{"formula": "orthorhombic InAl4P3As2", "sg": "Imm2, #44", "xc": "DFT-HSE06", "theoretical E_gap [eV]": 2.17}
{"formula": "MgZnO2", "sg": "P4/mmm", "case": "at 10 GPa", "xc": "GLLB-SC", "theoretical E_gap [eV]": 3.61, "experiment": "Mg0.5Zn0.5O (alloy): band gap 4.5 eV (film)"}
{"formula": "tetragonal Cs2AlH5", "sg": "P4/mmm, #123", "xc": "GW (G₀W₀@r²SCAN)", "theoretical E_gap [eV]": 4.34}
{"formula": "SrAgO2", "sg": "P4/mmm", "case": "+1.6% uniaxial strain along [001]", "xc": "BEEF-vdW", "theoretical E_gap [eV]": 0.00}
{"formula": "trigonal SrMgCu2Zn2", "sg": "P-3m1, #164", "xc": "HSE03", "theoretical E_gap [eV]": 0.00}
{"formula": "Cu2InGaTe4", "sg": "I-4", "case": "at 8 GPa", "xc": "HSEsol", "theoretical E_gap [eV]": 1.62, "experiment": "Cu2InGaTe4 (alloy, I-42d): band gap 1.27 eV (film, optical absorption)"}
{"formula": "trigonal InAlPAs", "sg": "P3m1, #156", "case": "under 2 GPa pressure", "xc": "GLLB-SC", "theoretical E_gap [eV]": 2.37}
{"formula": "MnP-type ZrTe", "sg": "Pnma", "xc": "HISS", "theoretical E_gap [eV]": 0.00}
{"formula": "SnSi2Ge3", "sg": "I-4m2", "case": "+2% uniaxial strain along [001]", "xc": "mBJ", "theoretical E_gap [eV]": 0.74}
{"formula": "CaYZn", "sg": "Cm", "xc": "DFT-r2SCAN", "theoretical E_gap [eV]": 0.00}
{"formula": "trigonal ZrPt2S3Se3", "sg": "P3m1, #156", "xc": "DFT (LDA)", "remark": "doubtful: the gap is so narrow that the bands may be crossed or inverted", "theoretical E_gap [eV]": 0.02}
{"formula": "ilmenite-type LiNbO3", "case": "shear strain of +1.5% between the [1-100] and [11-20] directions", "xc": "DFT-r2SCAN", "theoretical E_gap [eV]": 4.37, "experiment": "unstrained LiNbO3 (R3c): optical gap 3.78 eV (single crystal, indirect, non-reduced crystal, optical absorption)"}
{"formula": "monoclinic Cu2AgC3N3S3", "sg": "Cm, #8", "xc": "DFT (LDA)", "theoretical E_gap [eV]": 1.79}
{"formula": "tetragonal PtPd2Cd", "sg": "P4/mmm, #123", "xc": "WC", "theoretical E_gap [eV]": 0.00}
{"formula": "trigonal La3SbBi2", "sg": "P-3m1, #164", "xc": "HSE03+SOC", "theoretical E_gap [eV]": 0.00}
{"formula": "BaY4Ca", "sg": "P4/mmm", "xc": "DFT-r2SCAN", "theoretical E_gap [eV]": 0.00}
{"formula": "rhombohedral Be2Cd3Se5", "sg": "R3m, #160", "case": "cell parameters taken from Be2Zn3Se5", "xc": "DFT-HSE06", "theoretical E_gap [eV]": 2.28}
{"formula": "K2NiF4-type Ca2SiO4", "sg": "I4/mmm", "case": "+3% biaxial strain in the (100) plane", "xc": "SOGGA", "theoretical E_gap [eV]": 4.14}
{"formula": "tetragonal Sr4Au2N", "sg": "I4/mmm, #139", "xc": "optB88-vdW", "theoretical E_gap [eV]": 0.00}
{"formula": "trigonal CaIrRhO6", "sg": "P312, #149", "case": "cell parameters taken from BaIrRhO6", "xc": "DFT-PBEsol", "theoretical E_gap [eV]": 0.00}
{"formula": "hexagonal Cd2HgS3", "sg": "P6_3mc, #186", "xc": "GW (G₀W₀@r²SCAN)", "theoretical E_gap [eV]": 1.32}
{"formula": "tetragonal MgYNO", "sg": "P4/mmm, #123", "xc": "DFT-HSE06", "theoretical E_gap [eV]": 2.22}
{"formula": "monoclinic BaAu2SnTe2Se2", "sg": "C2, #5", "xc": "DFT-HSE06", "theoretical E_gap [eV]": 1.39}
{"formula": "post-perovskite MgGeO3", "xc": "DFT-HSE06", "theoretical E_gap [eV]": 4.74, "experiment": "MgGeO3 (Pbca): optical gap 5.68 eV (polycrystal, 295 K, diffuse reflectance)"}
{"formula": "rhombohedral La2S3", "sg": "R-3, #148", "case": "cell parameters taken from Lu2S3", "xc": "r²SCAN+D3(BJ)-ATM+SOC", "theoretical E_gap [eV]": 2.26, "experiment": "unstrained La2S3 (phase not stated): band gap 2.8 eV"}
{"formula": "trigonal Ti2N", "sg": "P-31m, #162", "xc": "LAK", "theoretical E_gap [eV]": 0.00}
{"formula": "tetragonal HfTe2", "sg": "I4/mmm, #139", "xc": "DFT (LDA)", "theoretical E_gap [eV]": 0.00}
{"formula": "kotulskite (PdTe)", "sg": "P6_3/mmc, #194", "case": "-2.25% strain along the [0001] axis, no transverse cell relaxation", "xc": "DFT (LDA)", "theoretical E_gap [eV]": 0.00, "experiment": "unstrained PdTe (P63/mmc): band gap 0 eV (a metal, no gap)"}
{"formula": "triclinic MgAl2SeSTe2", "sg": "P1, #1", "xc": "RS-DDH", "theoretical E_gap [eV]": 2.99}
{"formula": "SrHg3Ga", "sg": "I4mm", "xc": "SG4", "theoretical E_gap [eV]": 0.00}
{"formula": "orthorhombic PtSi", "sg": "Pnma", "case": "+1.5% biaxial strain in the (100) plane", "xc": "DFT-HSE06", "theoretical E_gap [eV]": 0.00, "experiment": "unstrained PtSi (B31, Pnma): band gap 0 eV (a metal, no gap)"}
{"formula": "alpha-AgAlO2", "case": "under uniaxial strain of -2.25% in the [1-100] direction", "xc": "SOGGA11-X", "theoretical E_gap [eV]": 4.89, "experiment": "unstrained AgAlO2 (R-3m): optical gap 3.6 eV (powder, diffuse reflectance)"}